DFT (PBEsol) predicts that Cd5HgTe6 (P-3m1) (remark: doubtful) has a DOS near EF (about ±0.4 eV) of 0.372 states/eV per atom. SevenNet-l3i5 (machine-learned potential) gives Ca₃CdF₈ (Cmmm, no. 65) (uniaxial [001] strain of -2%) a total energy per atom referenced to zero strain of 1.402 meV/atom and a uniaxial stress (tension positive) of -1.610 GPa. In the lab, unstrained Ba2ZnWO6 (Fm-3m) shows a volume of 13.37 Å³/atom (diffraction). DFT (PBEsol) gives cubic double perovskite barium zinc tungstate (uniaxial [110] strain of -2.4%) a volume of 13.1 Å3/atom. DFT (PBEsol) predicts that alpha-Si3N4 (P31c) (-1.5% uniaxial strain along [11-20]) has an average Poisson strain of 0.383 %. LDA+U gives Mn₅O₁₂Sb (C2/m, no. 12) (+1.2% equibiaxial strain in (001)) a net spin moment of 0.89 μ_B/atom. DFT-LDA gives chalcopyrite CdGeAs2 (I-42d) a volume of 24.3 Å3/atom. DFT (PBE) gives ScGaAl2N4 (P3m1) (remark: doubtful) an orientationally averaged effective hole mass (harmonic average) of 0.936 m0. Measurements on unstrained AlSb (sphalerite, F-43m) find a band gap of 1.6 eV (298 K). HSE06@PBE gives B3 aluminium antimonide (+1% equibiaxial strain in (001)) a calculated band-gap energy of 1.61 eV.